phase II of Ag3Co(CN)6 was studied in r2SCAN, where its magnetic moment equals 0.00 μB per atom.
Within r2SCAN, LiCo3CrS5 in R-3m is found to have a cohesion energy of 4.19 eV per atom.
CsCrI3 in Pnnm, orthorhombic was studied in r²SCAN+rVV10, where its formation energy per atom equals -1.09 eV per atom.
NbMnAs in Pnma was studied in PBE, where its magnetic moment equals 0.00 μB per atom.
Within r²SCAN+D4, P4S5 in P2_1/m, monoclinic is found to have a magnetic moment of 0.00 μB per atom.
Rb2KNa3As2 in Pn-3m, cubic was studied in HSE06, where its calculated minimum vertical gap between the valence and conduction bands equals 1.01 eV.
Within r2SCAN, K2CO3 in Pmmn, orthorhombic is found to have a calculated minimum vertical gap between the valence and conduction bands of 4.13 eV.
As measured, FeNb2O6 (Pbcn) has a volume of 11.47 Å³/atom (diffraction). FeNb2O6 in P4_2/mnm, tetragonal was studied in PBE, where its average volume per atom equals 11.7 Å³/atom.
As measured, Zr2Al3C4 (P63mc) has a bulk modulus of 195 GPa (ceramic). Within PBE, Zr2Al3C4 in P6_3/mmc, hexagonal is found to have a bulk modulus K of 190 GPa.
Y4Ir7Ga6 in Im-3m, cubic (nonmagnetic calculation) was studied in r2SCAN, where its shear modulus G equals 77 GPa and its Young's modulus of elasticity equals 198 GPa.
Within r2SCAN, Na2SrMg(PO4)2 in P21/c is found to have a formation energy per atom of -2.81 eV per atom.
Cs2NiAs2 in C2/m, monoclinic was studied in r2SCAN, where its average volume per atom equals 34.2 Å³/atom.